{"compound": "Na2Zn7Al", "space_group": "P-4m2", "method": "DFT-PBEsol", "remark": "doubtful: the k-mesh, or the interpolation on it, may be too coarse", "lattice constant a [Å]": 3.896, "lattice constant c [Å]": 11.84}
{"compound": "Fe2Si", "space_group": "P4/mmm", "system": "FM spin arrangement", "method": "DFT-PBEsol", "lattice constant a [Å]": 2.770, "lattice constant c [Å]": 8.175, "density [g/cm³]": 7.403, "mean distance to the nearest neighbour [Å]": 2.370, "measured": "Fe2Si (phase not stated): density 7 g/cm³"}
{"compound": "Y3NiZn2Al3", "space_group": "P-62m", "system": "-1% axial strain in the [0001] direction", "method": "DFT (r2SCAN)", "lattice constant a [Å]": 7.022, "lattice constant c [Å]": 4.101, "density [g/cm³]": 5.093, "mean distance to the nearest neighbour [Å]": 2.718, "shortest distance from Zn to its first shell of neighbours [Å]": 2.791, "longest distance from Zn to its first shell of neighbours [Å]": 2.963}
{"compound": "SrSnO3", "space_group": "Imma", "system": "+2% biaxial strain in the (100) plane", "method": "hybrid DFT (HSE06)", "lattice constant a [Å]": 5.645, "lattice constant b [Å]": 8.212, "lattice constant c [Å]": 5.871, "density [g/cm³]": 6.207, "mean distance to the nearest neighbour [Å]": 2.168, "shortest distance from O to its first shell of neighbours [Å]": 2.062, "measured": "unstrained SrSnO3 (perovskite, Pnma): density 6.434 g/cm³ (from unit-cell volume)"}
{"compound": "Ta3B4", "space_group": "Immm", "system": "+0.75% axial strain in the [001] direction", "method": "DFT (r2SCAN)", "lattice constant a [Å]": 3.133, "lattice constant b [Å]": 3.281, "lattice constant c [Å]": 14.13, "density [g/cm³]": 13.40, "mean distance to the nearest neighbour [Å]": 2.071, "shortest distance from B to its first shell of neighbours [Å]": 1.815, "measured": "Ta3B4 (Immm): a = 3.133 Å (on the paper's own axes); unstrained Ta3B4 (Immm): density 13.6 g/cm³ (given as specific gravity)"}
{"compound": "InGa5AsSb5", "space_group": "P3m1", "system": "+2.4% axial strain in the [0001] direction", "method": "DFT (r2SCAN)", "lattice constant a [Å]": 4.319, "lattice constant c [Å]": 21.72, "density [g/cm³]": 5.429, "mean distance to the nearest neighbour [Å]": 2.632, "shortest distance from Sb to its first shell of neighbours [Å]": 2.660, "longest distance from Sb to its first shell of neighbours [Å]": 2.883}
{"compound": "TiCuB", "space_group": "P-3m1", "method": "DFT (r2SCAN)", "lattice constant a [Å]": 2.986, "lattice constant c [Å]": 8.992, "density [g/cm³]": 5.847, "mean distance to the nearest neighbour [Å]": 2.173, "shortest distance from B to its first shell of neighbours [Å]": 1.724, "longest distance from B to its first shell of neighbours [Å]": 1.724}
{"compound": "Ba3FeSn2O9", "space_group": "P-3m1", "system": "at 10 GPa", "method": "DFT (r2SCAN)", "lattice constant a [Å]": 5.654, "lattice constant c [Å]": 6.934, "density [g/cm³]": 7.346, "mean distance to the nearest neighbour [Å]": 2.136, "shortest distance from O to its first shell of neighbours [Å]": 1.931, "longest distance from O to its first shell of neighbours [Å]": 2.048}
{"compound": "Nb2MnIn", "space_group": "P4/mmm", "system": "under biaxial strain of -0.5% in the (001) plane", "method": "DFT (r2SCAN)", "lattice constant a [Å]": 2.940, "lattice constant c [Å]": 7.813, "density [g/cm³]": 8.742, "mean distance to the nearest neighbour [Å]": 2.688, "shortest distance from In to its first shell of neighbours [Å]": 2.940, "longest distance from In to its first shell of neighbours [Å]": 3.128}
{"compound": "chalcopyrite CuGaSe2", "method": "DFT-PBEsol", "lattice constant a [Å]": 5.590, "lattice constant c [Å]": 11.12, "density [g/cm³]": 5.568, "mean distance to the nearest neighbour [Å]": 2.402, "measured": "a = 5.6 Å (chalcopyrite, X-ray diffraction), density 5.56 g/cm³ (chalcopyrite)"}
{"compound": "GeSc2S2Te2", "space_group": "Imm2", "system": "+1.5% axial strain in the [010] direction", "method": "DFT (r2SCAN)", "lattice constant a [Å]": 5.483, "lattice constant b [Å]": 5.832, "lattice constant c [Å]": 11.16, "density [g/cm³]": 4.486, "mean distance to the nearest neighbour [Å]": 2.575, "shortest distance from Sc to its first shell of neighbours [Å]": 2.513}
{"compound": "GeSiO4", "space_group": "P-421m", "method": "DFT (r2SCAN)", "lattice constant a [Å]": 4.295, "lattice constant c [Å]": 5.561, "density [g/cm³]": 5.332, "mean distance to the nearest neighbour [Å]": 1.790, "shortest distance from O to its first shell of neighbours [Å]": 1.774, "longest distance from O to its first shell of neighbours [Å]": 1.886}
{"compound": "alpha′-Ag3In", "space_group": "Pm-3m", "system": "+1.2% axial strain in the [111] direction", "method": "DFT (r2SCAN)", "lattice constant a [Å]": 4.196, "density [g/cm³]": 9.857, "mean distance to the nearest neighbour [Å]": 2.952, "shortest distance from Ag to its first shell of neighbours [Å]": 2.952, "longest distance from Ag to its first shell of neighbours [Å]": 2.982, "mean transverse strain [%]": -0.306, "measured": "unstrained Ag3In (Pm-3m): a = 4.144 Å (diffraction)"}
{"compound": "Zn2GeSiN4", "space_group": "I-42m", "method": "DFT (r2SCAN)", "lattice constant a [Å]": 4.312, "lattice constant c [Å]": 9.240, "density [g/cm³]": 5.558, "mean distance to the nearest neighbour [Å]": 1.840}
{"compound": "Ti3Te4", "space_group": "C2/m", "method": "DFT (r2SCAN)", "lattice constant a [Å]": 14.38, "lattice constant b [Å]": 3.844, "lattice constant c [Å]": 7.086, "density [g/cm³]": 6.373, "mean distance to the nearest neighbour [Å]": 2.754, "β of the conventional cell [°]": 119.5}
{"compound": "In3GaAs2Sb2", "space_group": "Pmm2", "method": "DFT (r2SCAN)", "lattice constant a [Å]": 4.394, "lattice constant b [Å]": 4.415, "lattice constant c [Å]": 12.48, "density [g/cm³]": 5.541, "mean distance to the nearest neighbour [Å]": 2.669, "shortest distance from As to its first shell of neighbours [Å]": 2.557}